When Al7C (P-1) is calculated with r2SCAN meta-GGA, the calculated density is 2.76 g/cc, the E_hull (compound itself excluded from the hull) is 78 meV atom⁻¹, the cohesive energy is 4.08 eV/atom and the density of states at the Fermi level is 0.28 per eV per atom.

We ran r2SCAN+U on NiIrO4 (Cmmm) and found that its magnetic moment is 0.00 Bohr magnetons per atom.

We ran r2SCAN meta-GGA on NiKO2 (I-42d) and found that its energy of the lowest non-ferromagnetic order relative to the ferromagnetic state is -187 meV per magnetic atom.

We ran r2SCAN meta-GGA on the TiAgNS (001) surface (Pmmn) and found that its vacuum work function is 3.98 eV.

When Be3P2 (I41/acd) is calculated with r2SCAN meta-GGA, the mean atomic volume is 13.2 Å3/atom.

When CrSeI (Pmmn) is calculated with r2SCAN+rVV10 fit to orders, Monte Carlo, the magnetic ordering temperature from energy mapping is 227 K.

Experiment gives Bi2Te3 (R-3m) a volume of 33.95 Å³/atom (diffraction). When rhombohedral Bi2Te3 (R-3m) is calculated with r2SCAN+rVV10, the mean atomic volume is 35.1 Å3/atom.

When NiSe4 (P1) is calculated with r2SCAN+rVV10, the mean atomic volume is 22.0 Å3/atom.

When WNiSiO6 (P21) is calculated with r2SCAN+U, the mean atomic volume is 11.4 Å3/atom.

When CdLi2Ge (F-43m) (start: r²SCAN) is calculated with G0W0's levels and their symmetry (from r2SCAN, with HSE06's spin-orbit coupling), the energy margin of the class assignment at the G0W0 level is 0.20 eV and the E_inv (G0W0, negative for inverted bands) is 0.20 eV.

We ran r2SCAN+rVV10 on V2ZrS5 (P21/m) and found that its E_f is -1.41 eV/atom.

When Ga3Cr2Si (C2) is calculated with r2SCAN meta-GGA, the E_f is -0.01 eV/atom.

We ran r2SCAN meta-GGA on Hf3O5 (P21/c) and found that its calculated density is 9.92 g/cc, its E_hull (compound itself excluded from the hull) is 131 meV atom⁻¹ and its cohesive energy is 7.60 eV/atom.

When RuNbCrSe6 (C2/m) is calculated with r2SCAN+rVV10, the mean atomic volume is 21.0 Å3/atom.

When the TaTi3Ba4O12 (110) surface (P4/mmm) is calculated with r2SCAN meta-GGA, the surface formation energy is 1.30 J/m2.

We ran r2SCAN+rVV10 on HoCCl6 (P63/m) and found that its mean atomic volume is 31.5 Å3/atom.